Computed values

Formula, Space group, Method, a-axis lattice constant [Å], b [Å], c lattice constant [Å], Volumetric mass density [g/cm^3], Mean distance to the closest neighbouring atom [Å], measured
orthorhombic tridymite (SiO2), C2221, PBEsol, 4.990, 8.840, 8.322, 2.174, 1.614, "a = 5.034, b = 8.755, c = 8.212 Å (diffraction, on the paper's own axes), density = 2.26 g/cm³ (α-tridymite, natural mineral)"